Computed values

## orthorhombic NaNpO<sub>3</sub> [Pnma]
r2SCAN meta-GGA results
bulk modulus: 86 GPa

## monoclinic Y<sub>3</sub>NiSn<sub>3</sub> [C2/m]
r2SCAN meta-GGA results
bulk modulus: 78 GPa

## tetragonal Ba<sub>2</sub>HfTaO<sub>6</sub> [P4/mmm]
r2SCAN meta-GGA results
bulk modulus: 182 GPa

## cubic Rb<sub>8</sub>PbBr<sub>7</sub> [P-43m]
r2SCAN+rVV10 results
bulk modulus: 14 GPa

## NaGaTe2 [I-42d]
r2SCAN meta-GGA results
bulk modulus: 24 GPa

## monoclinic PdRhO<sub>4</sub> [P2/m]
r2SCAN meta-GGA results
bulk modulus: 213 GPa

## orthorhombic Al<sub>8</sub>CON<sub>6</sub> [Pmn2<sub>1</sub>]
r2SCAN meta-GGA results
bulk modulus: 198 GPa

## orthorhombic SrYSc<sub>4</sub>Ga<sub>2</sub>Si<sub>2</sub>S<sub>2</sub> [Pmmn]
r2SCAN meta-GGA results
bulk modulus: 84 GPa

## monoclinic Y<sub>10</sub>HfN<sub>12</sub> [Cm]
r2SCAN meta-GGA results
bulk modulus: 165 GPa

## trigonal Ni<sub>2</sub>Ga<sub>3</sub> [P-3m1]
r2SCAN meta-GGA results
bulk modulus: 144 GPa

## cubic Y<sub>4</sub>AlSe<sub>3</sub> [Pm-3m]
r2SCAN meta-GGA results
bulk modulus: 73 GPa

## orthorhombic nickel orthosilicate [Pnma]
r2SCAN+U results
bulk modulus: 162 GPa
experiment: bulk modulus = 163 GPa (olivine, single crystal, 300 K, high-pressure single-crystal XRD)

## spinel ZnSc<sub>2</sub>Se<sub>4</sub>
r2SCAN+rVV10 results
bulk modulus: 71 GPa

## HP-bismuth oxide
r2SCAN meta-GGA results
bulk modulus: 42 GPa
experiment: bulk modulus = 32.8 GPa (equation of state from high-pressure diffraction)

## cubic monocalcium aluminate [Fd-3m]
r2SCAN meta-GGA results
bulk modulus: 178 GPa

## Rh2TiIn [C2/m]
DFT (PBEsol) results
bulk modulus: 192 GPa